Calculated properties

r2SCAN+U+rVV10 gives CrI2Cl (space group C2/m) a net magnetic moment μ of 0.75 μB per atom. DFT (r2SCAN) predicts that CrScC$_2$ (space group P6$_3$/mmc, No. 194) has a net magnetic moment μ of 0.00 μB per atom. DFT (r2SCAN) predicts that Ni$_2$Ca$_3$O$_7$ (space group Cmc2$_1$, No. 36) has a net magnetic moment μ of 0.00 μB per atom. In experiments on LaMn7O12 (C2/m), the net moment is 0.2 μB/atom (a remanent moment, at a low temperature, by magnetisation measurements, on a polycrystal). r2SCAN+U predicts that LaMn7O12 (space group C2/m) has a net magnetic moment μ of 1.40 μB per atom. r2SCAN+U gives VIn$_2$O$_5$ (space group Pna2$_1$, No. 33) a net magnetic moment μ of 0.12 μB per atom. r2SCAN+rVV10 gives FeLa (space group R$\bar{3}$m, No. 166) a net magnetic moment μ of 0.00 μB per atom. r2SCAN+rVV10 predicts that GdSbBr$_6$ (space group C2, No. 5) has a net magnetic moment μ of 0.88 μB per atom. r2SCAN+U predicts that Sr3Fe3NbSi2O14 (space group P321) has a net magnetic moment μ of 0.22 μB per atom. DFT (r2SCAN) gives GaGd$_3$O$_6$ (space group Cmc2$_1$, No. 36) a net magnetic moment μ of 0.00 μB per atom. DFT (r2SCAN) predicts that RuAlO$_4$ (space group P2$_1$/c, No. 14) has a net magnetic moment μ of 0.00 μB per atom. DFT (r2SCAN) gives V$_5$Ba$_5$O$_{14}$ (space group P$\bar{3}$m1, No. 164) a net magnetic moment μ of 0.04 μB per atom. r2SCAN+U predicts that Ca2MnWO6 (space group P21/c) has a net magnetic moment μ of 0.00 μB per atom.